First-principles data

Calculations on Ge-site Ga (Ga_Ge) in KSr2Y2Ge2O8(AsO4) in Ibca with derived from HSE06, and from the study of a defect (r2SCAN, against HSE06's band edges, with one trapped carrier's self-interaction removed) yield a distance of the dopant's acceptor level from the nearer band edge of 1.61 eV.

Calculations on La2SiON2Cl2 in I-4 with r2SCAN+U, at the ground state's structure yield an estimated depth of Ce³⁺'s 5d level below the conduction band of 0.46 eV.

With r2SCAN+rVV10, we obtain for Ca2CdO3 in P-3m1 a bulk modulus of 130 GPa.

With DFT-r2SCAN, we obtain for Ca14Ti13H2O39 in Pm a formation energy of -3.30 eV/atom.

With DFT-r2SCAN, we obtain for a neutral Pt-site vacancy (V_Pt) in Cu3Au-type Pt3In a change of the net moment by a vacancy of 0.00 μB.

Calculations on BeP2 in C2/c with the study of doping limits (r2SCAN, against HSE06's band edges) yield a n-type doping limit below the conduction-band bottom of -0.92 eV, a p-type doping limit above the valence-band top of -0.67 eV and a lower doping limit of -0.92 eV.

Calculations on Cs2SmYS4 in Pmma with DFT-r2SCAN yield a density of 4.42 g/cm³.

With r2SCAN+rVV10, we obtain for the (100) facet of Bi3Sb2Te2 in C2/m a work function of 4.06 eV.

With DFT-HSE06, we obtain for MgPH in P42/mbc a volume of 17.5 Å³/atom.

Calculations on a neutral O-site vacancy (V_O) in Ba2HfOsO6 in Fm-3m (oxygen chemical potential at its upper limit) with DFT-r2SCAN yield a formation energy of 5.44 eV.

Calculations on rock-salt CaO in Fm-3m with GW (G0W0@r2SCAN) yield a theoretical band gap of 6.45 eV. Experiment gives CaO (Fm-3m) a band gap of 7.0 eV.

Calculations on Ni12GeSb3 in P4/mmm with DFT-r2SCAN yield a volume of 12.2 Å³/atom.